DFT results

We ran r²SCAN on the Zr-Au-Al compound Zr2Au3Al5 [#36] and found that its volume is 17.6 Å³/atom.

We ran r²SCAN on the Mg-Pt-Au compound Mg5Pt4Au [#123] and found that its volume is 15.8 Å³/atom.

We ran r²SCAN on yttrium thorium phosphide (YTh2P3) [#71] and found that its volume is 24.6 Å³/atom.

We ran r²SCAN on the Mg-Ag-Al compound Mg5Ag4Al4 [#87] and found that its volume is 18.8 Å³/atom.

We ran r²SCAN on Zn2SiAs3 [#44] and found that its volume is 21.5 Å³/atom.

When barium magnesium plutonium oxide (Ba3MgPu2O9) [#164] is calculated with r²SCAN, the volume is 15.3 Å³/atom.

We ran r²SCAN on Na2RuTeO6 [#146] and found that its volume is 12.6 Å³/atom.

When the Sr-Ru-Ga compound Sr3Ru4Ga4 [#217] is calculated with r²SCAN, the volume is 21.4 Å³/atom.

We ran r²SCAN on Mo4GaGeC2 [#187] and found that its volume is 13.3 Å³/atom.

When hafnium cobalt zinc boride (Hf2Co5ZnB2) [#127] is calculated with r²SCAN, the volume is 11.3 Å³/atom.

When ordered Ba0.25Sr0.75SnO3 [#6] is calculated with r²SCAN, the volume is 13.5 Å³/atom.

We ran r²SCAN on cesium americium oxide (Cs4AmO4) [#12] and found that its volume is 25.0 Å³/atom.

When Cs2KBO3 [#5] is calculated with r²SCAN, the volume is 21.1 Å³/atom.

When C12H20N12Na2NiO18 [P-1] is calculated with r2SCAN+rVV10, the volume is 8.9 Å³/atom.

We ran r²SCAN on La2Ni3Ir [R-3m] and found that its volume is 16.9 Å³/atom.

When CsH2PO4 [P21/m] is calculated with r²SCAN, the volume is 14.5 Å³/atom. In experiments on it, the volume is 14.67 Å³/atom (diffraction).